Simulation summary

We ran PBEsol+U on Ba3NiS4 [R-3c] and found that its net spin moment is 0.25 μB/atom.
We ran MS2 on spinel MnNi2O4 and found that its net spin moment is 1.00 μB/atom.
We ran N12 on PbSb2O6-type manganese(II) antimonate and found that its net spin moment is 0.56 μB/atom. As measured, MnSb2O6 (P-31m) has a saturation moment per atom of 0.5444 μB (powder, in a saturating field, 2.4 K, pulsed-field magnetisation up to 25 T).
When Mn2Ag2AlS6 [C2/m] is calculated with DFT-LDA, the net spin moment is 0.45 μB/atom.
When a freestanding sheet of Hf2VS4Se2 [C2/m] (2 layers) is calculated with DFT-LDA, the net spin moment is 0.12 μB/atom.
We ran r2SCAN meta-GGA on the (100) surface of Fe5Co4Ge [C2/m] (5.7 Å film) and found that its net spin moment is 2.14 μB/atom.
We ran r2SCAN meta-GGA on ZrFeOs2B2 [Cmmm] and found that its net spin moment is 0.41 μB/atom.
When a thin (001)-oriented layer of Nb (columbium) (about 14 Å thick, with Ti for the outermost Nb) is calculated with DFT-LDA, the net spin moment is 0.22 μB/atom.